- murdochite-type Mg6MnO8: LDA+U maximum local spin moment 2.838 Bohr magnetons
- tetragonal Co4Si (No. 87), up-up-down magnetic order: PBEsol maximum local spin moment 0.155 Bohr magnetons
- monoclinic CsVAs2O7 (No. 5), under biaxial strain of +4.5% in the (010) plane: PBEsol maximum local spin moment 1.382 Bohr magnetons, elastic strain energy 12.01 meV per atom, mean in-plane stress σ∥ (positive = tensile) 2.320 GPa
- HgMnSeTe (P-4m2): LAK (remark: not the ground state) maximum local spin moment 4.448 Bohr magnetons
- orthorhombic FeNbGe2 (No. 59), all spins aligned parallel: OFR2 maximum local spin moment 2.572 Bohr magnetons
- Y2CoAgO6 (R-3), on the lattice of Y2CoCuO6: PBEsol (remark: doubtful) maximum local spin moment 0.722 Bohr magnetons
- trigonal Gd2CN2O2 (No. 164), under biaxial strain of +1.6% in the (0001) plane: r2SCAN maximum local spin moment 6.754 Bohr magnetons, elastic strain energy 4.155 meV per atom, mean in-plane stress σ∥ (positive = tensile) 3.105 GPa
- rhombohedral GdOH (No. 166), cell parameters taken from AcOH: RS-DDH maximum local spin moment 6.854 Bohr magnetons
- orthorhombic Lu3FeO6 (No. 36), cell parameters taken from La3FeO6: r2SCAN maximum local spin moment 3.982 Bohr magnetons, median energy of optical excitations 8.003 eV
- rhombohedral La2NiTiO6 (No. 148): r2SCAN (remark: not the ground state) maximum local spin moment 1.661 Bohr magnetons; vs measured: La2NiTiO6 (P21/c): ordered moment = 2.05 μB (for Ni, 1.5 K, neutron powder diffraction)
- tetragonal Rb2CoF4 (No. 139), ε_[110] = +1%, uniaxial: HSE06 maximum local spin moment 2.787 Bohr magnetons
- tetragonal KLaRu2O6 (No. 123): PBEsol (remark: doubtful) maximum local spin moment 0.188 Bohr magnetons
- triclinic MnZn2WO6 (No. 1), 120° spiral magnetic order: BLYP maximum local spin moment 4.420 Bohr magnetons, ΔE vs. the calculation with initially parallel spins -13.61 meV per Mn atom
- cubic C4H12Br4FeP (No. 216): r2SCAN maximum local spin moment 3.837 Bohr magnetons
- triclinic C10H2CuF12O4 (No. 2), P = 4 GPa: rVV10 maximum local spin moment 0.592 Bohr magnetons
- CuCoP2O7 (C2), at 4 GPa: HSE06 maximum local spin moment 2.734 Bohr magnetons
- monoclinic MgCu2Cl6 (No. 12): LDA (remark: doubtful: the run may have ended in a false, metastable or unconverged electronic or spin state) maximum local spin moment 0.000 Bohr magnetons
- wolframite-type FeNbO4, ε_biax = +2% in the (001) plane, all other strains zero: PBEsol maximum local spin moment 3.973 Bohr magnetons, elastic strain energy 10.17 meV per atom, mean in-plane stress σ∥ (positive = tensile) 7.653 GPa
- trigonal KMnVF6 (No. 149): PBEsol maximum local spin moment 4.418 Bohr magnetons
- trigonal Ti2Si2CrC5 (No. 156): rSCAN maximum local spin moment 1.992 Bohr magnetons
- PbNi2Cl6 (P-31m): PBEsol+SOC maximum local spin moment 1.426 Bohr magnetons, magnitude of the largest atomic orbital magnetic moment 0.146 Bohr magnetons
- Tl2MnSnTe4 (I-42m): Hartree-Fock maximum local spin moment 4.743 Bohr magnetons
- trigonal InCdTiCl6 (No. 149): optB86b-vdW maximum local spin moment 0.841 Bohr magnetons
- trigonal KLaFeCl6 (No. 149): HSE06 maximum local spin moment 3.663 Bohr magnetons